First-principles data

[DFT-LDA] RhAg2Cl6 (R-3, rhombohedral): volume per atom = 20.4 Å³ per atom
[HSE06 hybrid DFT] TiMgLi2O4 (I-4m2, tetragonal): volume per atom = 8.9 Å³ per atom
[DFT (PBEsol)] VAu3 (P63/mmc) (remark: not the ground state): volume per atom = 16.4 Å³ per atom
[SevenNet-l3i5 (machine-learned potential)] cubic perovskite URbO3: volume per atom = 16.6 Å³ per atom; vs expt.: volume 16.15 Å³/atom (diffraction)
[PET-OMAD-S+D3(BJ) (machine-learned potential)] ZnHgCdS3 (C2, monoclinic): volume per atom = 19.4 Å³ per atom
[DFT (PBEsol)] Sn6Se5 (C2/m, monoclinic): volume per atom = 25.9 Å³ per atom
[SevenNet-l3i5 (machine-learned potential)] Nb5Ge (Cmmm) (remark: doubtful: it relaxed to a cell whose proportions differ from the given one's by over 8%): volume per atom = 17.9 Å³ per atom
[PET-OMat-S (machine-learned potential)] Ga4InP2N2Sb (Cm, monoclinic): volume per atom = 19.1 Å³ per atom
[r2SCAN meta-GGA] PbCd2SrTe4 (P2/m, monoclinic): volume per atom = 32.2 Å³ per atom
[r2SCAN meta-GGA] RhCaP (I41md, tetragonal): volume per atom = 19.0 Å³ per atom
[r2SCAN meta-GGA] GaRuSr2 (R3m, rhombohedral): volume per atom = 33.0 Å³ per atom
[r2SCAN meta-GGA] Zn12SbAs7O24 (P1, triclinic): volume per atom = 15.6 Å³ per atom
[r2SCAN meta-GGA] AuPt2Sr6 (P-31m, trigonal): volume per atom = 38.9 Å³ per atom
[r2SCAN meta-GGA] Ba3SiS4O (R3m, rhombohedral): volume per atom = 28.0 Å³ per atom
[PET-MAD-S 1.6 (machine-learned potential)] MoTi5Si2 (P-4m2, tetragonal): volume per atom = 15.1 Å³ per atom
[MACE-MPA-0 (machine-learned potential)] Nb8B3C (C2/m): volume per atom = 14.4 Å³ per atom
[r²SCAN+D3(BJ)] ScSb3Se4TeS (Pm): volume per atom = 27.3 Å³ per atom
[DFT (PBEsol)] NbCs2FrO4 (I-42m, tetragonal): volume per atom = 25.5 Å³ per atom
[rSCAN] AlGeO3 (P-31m): volume per atom = 11.7 Å³ per atom
[PET-MAD-S 1.6+D3(BJ) (machine-learned potential)] silicon phosphide (SiP) (R-3m, rhombohedral): volume per atom = 20.2 Å³ per atom; vs expt.: SiP (Cmc21): volume 20.64 Å³/atom (293 K, diffraction)
[DFT (PBEsol)] Sr4O3F2 (C2/m, monoclinic): volume per atom = 18.6 Å³ per atom
[r2SCAN meta-GGA] Ga5P2As2Sb (C2): volume per atom = 22.8 Å³ per atom
[PET-OMat-S (machine-learned potential)] AlAsS4 (I-4, tetragonal): volume per atom = 25.5 Å³ per atom
[MACE-MPA-0 (machine-learned potential)] MnCu2Al Heusler alloy (Fm-3m): volume per atom = 13.1 Å³ per atom; vs expt.: volume 13.17 Å³/atom (diffraction)